Calculated properties

| formula | space group | system | theory | remark | result | experiment |
|---|---|---|---|---|---|---|
| tetragonal GeSi3 | #115 | under 2 GPa pressure | PET-MAD-S 1.6 (machine-learned potential) | - | mean κ_lat (T = 300 K) 90.23 W m-1 K-1; phonon thermal conductivity κph in the plane normal to c at 300 K 96.13 W m-1 K-1; κL along the c axis at 300 K 78.45 W m-1 K-1; directionally averaged lattice thermal conductivity at 300 K without isotope scattering 100.8 W m-1 K-1 | Si0.75Ge0.25 (alloy, amorphous): thermal conductivity = 0.76 W/(m K) (298 K, sputtered film, out-of-plane), thermal conductivity = 0.76 W/(m K) (film, differential 3-omega) |
| tetragonal RbLiMgSe2 | #119 | - | MACE-MPA-0+D3(BJ) (machine-learned potential) | without LO-TO splitting | highest Γ-point phonon frequency 362 1/cm | - |
| MgIn2SiO6 | R-3 | - | GGA-PBEsol | - | volume per atom 10.3 A^3/atom | - |
| rhombohedral CdZn4S5 | #160 | - | HISS | without LO-TO splitting | highest Γ-point phonon frequency 357 1/cm | - |
| monoclinic K3Br2ClF6 | #12 | - | GGA-PBEsol | - | E_form -1.80 eV atom⁻¹ | - |
| hexagonal Sc3IrIn2Al3 | #189 | - | PET-OMAD-S (machine-learned potential) | - | G_Hill 49.00 GPa; Young's modulus E in the Hill approximation 123.2 GPa; C11 135.5 GPa; C12 35.22 GPa; C13 74.34 GPa; C33 133.1 GPa | - |
| rhombohedral BaSrBiBr | #166 | - | TPSSh | - | calculated min. direct gap 2.309 eV | - |
| CsRbGeBr4 | I4mm | -2% biaxial strain in the (110) plane | r²SCAN | - | volume per atom 37.1 A^3/atom | - |
| trigonal Cs2PdF6 | #164 | under 5 GPa pressure | r²SCAN | - | volume per atom 16.2 A^3/atom | Cs2PdF6 (Fm-3m) at ambient pressure: volume = 20.25 Å³/atom (diffraction) |
| monoclinic HgZn3SSe3 | #8 | - | TASK | - | electron effective mass m* 0.16 m_0 | - |
| NiSi2 | Fm-3m | +1.2% biaxial strain in the (111) plane | DFT-LDA | - | DOS within ~0.2 eV of EF 0.302 states/eV per atom; Fermi-surface average of vF 6.771 10⁵ m/s; direction-averaged Drude plasma frequency 5.724 eV; Drude plasma frequency for light polarized in the basal plane 5.798 eV; c-axis Drude plasma frequency 5.574 eV; direction-averaged ρλ 12.29 10⁻¹⁶ Ω m² | unstrained NiSi2 (Fm-3m): plasma energy = 4.6 eV (Drude fit to optical constants) |
| α-Ga4GeO8 | - | - | SevenNet-l3i5 (machine-learned potential) | - | E_form -1.80 eV atom⁻¹ | - |
| orthorhombic NbTaMo4 | #65 | - | r2SCAN+SOC | - | E_form -0.15 eV atom⁻¹ | - |
| monoclinic AgTlSe2 | #12 | - | r²SCAN | - | lattice constant a 7.043 Å; b-axis lattice constant 4.056 Å; c-axis lattice parameter 6.957 Å; density 8.351 g/cm3; mean NN distance 2.805 Å; avg. distance from Se to its 6 NNs 2.861 Å | - |
| CaAg2Se2 | P-3m1 | - | GGA-PBEsol | - | B0 61 GPa | - |
| monoclinic Ca3CoO6 | #12 | - | SevenNet-0 (machine-learned potential) | without LO-TO splitting | highest Γ-point phonon frequency 605 1/cm | - |
| MgTe | R3m | -1% biaxial strain in the (0001) plane | r2SCAN0 | doubtful: the k-mesh, or the interpolation on it, may be too coarse | calculated VBM–CBM gap 4.38 eV | unstrained MgTe (phase not stated): band gap = 3.49 eV |
| C15 TiCo2 | #227 | - | r²SCAN | - | DOS within ~0.2 eV of EF 1.339 states/eV per atom | - |
| BaSrCu2Cr2As4 | C222 | - | r2SCAN+rVV10 | - | net magnetic moment μ 0.60 μB per atom | - |
| rhombohedral CdZn4SeTe4 | #160 | biaxially strained by -2.4% in the (10-10) plane | GGA-PBEsol | without LO-TO splitting | highest Γ-point phonon frequency 228 1/cm | - |
| orthorhombic TiPd5 | #65 | - | EAM (force field) | - | G_Hill 37.30 GPa; Young's modulus E in the Hill approximation 103.7 GPa; Poisson's ratio (Hill) 0.390; longitudinal sound velocity vl (polycrystalline) 4.445 km/s; isotropic aggregate VS 1.891 km/s; elastic Debye temperature θD 255.9 K | - |
| LiSrP | P63/mmc | - | HSE | - | volume per atom 22.1 A^3/atom | - |
| trigonal TePI | #156 | - | HSE06+D3(BJ) | - | calculated min. direct gap 1.282 eV | - |
| WMo2 | Cmcm | - | SevenNet-0 (machine-learned potential) | - | volume per atom 16.1 A^3/atom | - |
| tetragonal PdAuZn | #107 | - | PET-OMAD-S (machine-learned potential) | - | volume per atom 14.8 A^3/atom | - |
| orthorhombic V4N | #65 | - | MS-PBEl | - | DOS within ~0.2 eV of EF 0.522 states/eV per atom | - |
| orthorhombic Hf2CuAl | #38 | - | HSE | - | E_form -0.24 eV atom⁻¹ | - |
| In4N2PBi | P3m1 | - | rev-vdW-DF2 | doubtful: it includes the strain energy of another functional's geometry | E_form 0.13 eV atom⁻¹ | - |
| trigonal TiNb2Ta2N5 | #156 | same cell size and shape as TiNb2Mo2N5 | r²SCAN | - | mean NN distance 2.183 Å; mean distance between the tantalum site and the 6 closest atoms 2.194 Å | - |
| tetragonal CsKSe | #129 | - | GGA-PBEsol | - | E_form -1.09 eV atom⁻¹ | - |
| monoclinic In4SeS3 | #6 | - | r2SCAN+D3(BJ) | - | E_form -0.73 eV atom⁻¹ | - |
| Zr2Co2Ag | Immm | +0.75% biaxial strain in the (001) plane | r²SCAN | - | maximum distance from Ag to its first-shell neighbors 2.657 Å; lattice strain Δd/d0 of the (001) planes -0.783 % | - |